Computed values

When RbKLi2Se2 (P4mm) is calculated with GAM, the mean electron mass is 0.26 m_e.
We ran rVV10 on ScSb2Se2S2Br (C2/m) (+1% uniaxial strain along [010]) and found that its theoretical smallest direct gap is 1.250 eV.
We ran SevenNet-0 (machine-learned potential) on NiZnGa (P42/mmc) and found that its energy of formation is -0.30 eV/atom.
When TiHfOS (P63mc) is calculated with HSE, the lowest optical phonon at the zone centre (negative if imaginary) is 73.14 cm⁻¹.
When GaNi4Nb (C2/m) (+2% biaxial strain in the (010) plane) is calculated with r²SCAN-L, the density of states within about 0.2 eV of the Fermi level is 0.763 states/eV per atom.
When AlAuYLi (F-43m) is calculated with TASK, the mean electron mass is 0.53 m_e.
When Al2NbNi (P4/mmm) is calculated with OFR2, the energy of formation is -0.43 eV/atom.
We ran PET-OMAD-S (machine-learned potential) on Zr3Cd3Cu2 (P-62m) (remark: doubtful: it relaxed to a cell whose proportions differ from the given one's by over 8%) and found that its energy of formation is -0.15 eV/atom.
We ran r²SCAN on In2AlGaSe6 (P1) and found that its theoretical smallest direct gap is 1.478 eV.
When InCd2N (R-3m) is calculated with LDA, the density of states within about 0.2 eV of the Fermi level is 0.397 states/eV per atom and the mean Fermi velocity is 5.116 10⁵ m/s.
We ran MACE-MPA-0 (machine-learned potential) on Sr2OIBr (Ima2) (-0.75% biaxial strain in the (100) plane) and found that its volume is 30.8 Å³/atom.
We ran GGA-PBEsol on Mg4Zn3O7 (I4/mmm) (remark: doubtful: two programs disagree under PBEsol) and found that its hole mass (harmonic mean over directions) is 1.181 m_e.
When Mg2Pb3Se2Te3 (Imm2) is calculated with PET-MAD-S 1.6 (machine-learned potential) (remark: without LO-TO splitting), the top optical phonon is 231 cm-1.
When ordered BaTe0.6S0.2Se0.2 (Cm) (+5.4% shear strain between [001] and [010]) is calculated with HSE, the mean distance to the nearest neighbour is 3.289 Å, the shortest distance from Ba to its first shell of neighbours is 3.181 Å and the longest distance from Ba to its first shell of neighbours is 3.587 Å.
When 4H-ZnS (P63mc) (at 7.5 GPa) is calculated with CHGNet 0.3.0 (machine-learned potential), the volume is 18.6 Å³/atom. As measured, ZnS (4-layer polytype, P63mc) at ambient pressure has a volume of 19.81 Å³/atom (diffraction).
When ordered Y2In0.5Ga0.5N3 (P2/m) is calculated with r²SCAN, the hole mass (harmonic mean over directions) is 0.705 m_e.